{"formula": "full-Heusler VFe2Al", "case": "(001) biaxial strain, ε = +0.5%", "xc": "r²SCAN", "energy relative to the unstrained structure [meV/atom]": 0.874, "⟨σ∥⟩ (tension positive) [GPa]": 2.548}
{"formula": "SiO2", "sg": "P212121, #19", "case": "(001) biaxial strain, ε = -1%", "measured": "unstrained SiO2 (P212121): volume 15.57 Å³/atom (diffraction)", "xc": "GGA-PBEsol", "atomic volume [Å³/atom]": 14.6}
{"formula": "MnPt7", "sg": "Cmmm, #65", "xc": "GGA-PBEsol", "electronic DOS in a window of about ±0.2 eV centered on the Fermi energy [states/eV per atom]": 1.219, "spin polarization P close to the Fermi level [%]": 21.74, "largest local spin magnetic moment μ_spin [μ_B]": 3.619, "magnetocrystalline anisotropy K per atom (K > 0 for an easy axis) [meV/atom]": 0.080, "magnetocrystalline anisotropy energy density (positive for an easy axis) [MJ/m³]": 0.867}
{"formula": "Ge3SSe3Te2", "sg": "P3m1, #156", "case": "(0001) biaxial strain, ε = -3.6%", "xc": "LDA", "electronic DOS in a window of about ±0.2 eV centered on the Fermi energy [states/eV per atom]": 0.485}
{"formula": "HfCoNiSi2", "sg": "Cccm", "xc": "GGA-PBEsol", "calculated band gap Eg [eV]": 0.00}
{"formula": "V7Ir", "sg": "I4/mmm, #139", "xc": "LDA", "E_f [eV/atom]": -0.29}
{"formula": "YCu2AlGe", "sg": "I4mm, #107", "case": "under 5 GPa pressure", "xc": "SevenNet-0 (machine-learned potential)", "atomic volume [Å³/atom]": 16.2}
{"formula": "ZrBi", "sg": "P213", "xc": "GGA-PBEsol", "electronic DOS in a window of about ±0.2 eV centered on the Fermi energy [states/eV per atom]": 0.484, "Hill shear modulus [GPa]": 52.15, "modulus of elasticity (Hill average) [GPa]": 133.6, "C11 [GPa]": 193.4, "C12 [GPa]": 55.57, "C44 [GPa]": 43.23}
{"formula": "Pb5Se3Te2", "sg": "R-3m, #166", "xc": "r²SCAN", "ρ [g/cm³]": 8.048, "mean nearest-neighbor separation [angstrom]": 3.132, "unit-cell edge length a [angstrom]": 4.469, "lattice parameter c [angstrom]": 54.68, "average distance from the Pb site to its 6 nearest neighbors [angstrom]": 3.161}
{"formula": "BaMnSb2O8", "sg": "C2/m, #12", "xc": "PBEsol+DMFT", "largest screened d-shell local moment in the paramagnetic phase [μ_B]": 2.944, "largest unscreened (instantaneous) d-shell local moment [μ_B]": 3.143}
{"formula": "Ti2SnP", "sg": "P63/mmc, #194", "xc": "PET-OMat-S (machine-learned potential)", "lowest Γ-point phonon frequency excluding acoustic modes (imaginary reported as negative) [cm-1]": 73.65}
{"formula": "NiAs-type MgTe", "measured": "MgTe (P63mc): volume 33.00 Å³/atom (diffraction)", "xc": "vdW-DF3-opt1", "atomic volume [Å³/atom]": 25.9}
{"formula": "CsRbK2Sr4Bi4", "sg": "I4mm, #107", "xc": "GGA-PBEsol", "electron effective mass [m_e]": 0.16}
{"formula": "CrGaF6", "sg": "P3, #143", "xc": "MACE-MPA-0 (machine-learned potential)", "atomic volume [Å³/atom]": 12.8}
{"formula": "HfV3C3Si", "sg": "R3m, #160", "xc": "HSE06", "electronic DOS in a window of about ±0.2 eV centered on the Fermi energy [states/eV per atom]": 0.411}
{"formula": "LaLuO3", "sg": "R-3c, #167", "xc": "r²SCAN", "E_f [eV/atom]": -3.79}
{"formula": "scheelite-type BaWO4", "sg": "I41/a, #88", "case": "[001] axis strained uniaxially by -2.4%", "xc": "GGA-PBEsol", "atomic volume [Å³/atom]": 16.4}
{"formula": "RbPbBr3", "sg": "Pnma, #62", "xc": "r²SCAN", "hole conductivity effective mass (directional harmonic mean) [m_e]": 1.510}
{"formula": "TiCo4Cu", "sg": "F-43m, #216", "case": "using the TiCo4Pt cell parameters", "xc": "revTPSS", "remark": "doubtful", "net spin moment [Bohr magnetons per atom]": 0.81}
{"formula": "K2AgAuO2", "sg": "C2/m, #12", "xc": "r²SCAN+D3(BJ)", "E_f [eV/atom]": -0.88}
{"formula": "SrPdSn3", "sg": "I4mm, #107", "measured": "a = 4.79, c = 11.23 Å (diffraction)", "xc": "r²SCAN", "unit-cell edge length a [angstrom]": 4.833, "lattice parameter c [angstrom]": 11.28, "ρ [g/cm³]": 6.935, "mean nearest-neighbor separation [angstrom]": 2.829}
{"formula": "BaTiP2", "sg": "R-3m, #166", "case": "using the BaHfP2 cell parameters", "xc": "r²SCAN", "bulk modulus [GPa]": 55}
{"formula": "TlCrF6", "sg": "R-3, #148", "case": "(0001) biaxial strain, ε = +1.5%", "xc": "GGA-PBEsol", "net spin moment [Bohr magnetons per atom]": 0.38}
{"formula": "MnPtS2", "sg": "R-3m, #166", "case": "collinear AFM, moments changing sign from one (0001) plane to the next", "xc": "GGA-PBEsol", "net spin moment [Bohr magnetons per atom]": 0.00}
{"formula": "AlV4Mo5", "sg": "P4/mmm, #123", "case": "using the AlNb4Mo5 cell parameters", "xc": "LDA", "electronic DOS in a window of about ±0.2 eV centered on the Fermi energy [states/eV per atom]": 1.220}
{"formula": "Ag2Zn2AlGaSe6", "sg": "P1, #1", "case": "[010] axis strained uniaxially by -3%", "xc": "r²SCAN", "atomic volume [Å³/atom]": 23.9}
{"formula": "ZnS", "sg": "P63mc, #186", "case": "[11-20] axis strained uniaxially by +1.2%", "measured": "unstrained ZnS (10-layer polytype, P63mc): volume 19.76 Å³/atom (diffraction)", "xc": "Stillinger-Weber (force field)", "atomic volume [Å³/atom]": 19.8}
{"formula": "Ba4CaO5", "sg": "I4/m", "xc": "r²SCAN", "hole conductivity effective mass (directional harmonic mean) [m_e]": 0.972, "Hill shear modulus [GPa]": 39.76, "modulus of elasticity (Hill average) [GPa]": 101.9, "C11 [GPa]": 134.2, "C12 [GPa]": 53.11}
{"formula": "ZnGa2S2TeSe", "sg": "P1, #1", "case": "[001] axis strained uniaxially by -0.8%", "xc": "HSE06", "maximum first-shell Ga–neighbour separation r_max [angstrom]": 2.602, "average lateral strain [%]": 0.214}
{"formula": "VPt3", "sg": "P63/mmc, #194", "measured": "VPt3 (Pm-3m): volume 14.49 Å³/atom (diffraction)", "xc": "MEAM (force field)", "atomic volume [Å³/atom]": 14.5}
{"formula": "Rb2AsSiH", "sg": "P21/m, #11", "xc": "r²SCAN", "atomic volume [Å³/atom]": 27.7}
{"formula": "MnTa2Se4", "sg": "C2/m, #12", "xc": "PET-OMat-S (machine-learned potential)", "Hill shear modulus [GPa]": 38.30, "modulus of elasticity (Hill average) [GPa]": 96.45, "Voigt-Reuss-Hill Poisson ratio ν_VRH": 0.259, "vL (polycrystal) [km/s]": 3.693, "isotropic aggregate VS [km/s]": 2.106, "Debye temperature from elastic constants [K]": 256.2}